Compound	Symmetry	Case	expt.	Theory	Calculated minimum vertical band gap [eV]
trigonal elemental selenium	P3_221	-	smallest direct gap = 1.95 eV (at an unstated temperature)	HSE	1.145
Hf3SiO8	Immm	-1.5% biaxial strain in the (100) plane	-	r²SCAN	3.368
AlBN2	P3m1	at 2 GPa	-	mBJ	6.067
lutetium(III) fluoride (LuF3)	P-3m1	-	-	PBE+SOC	6.595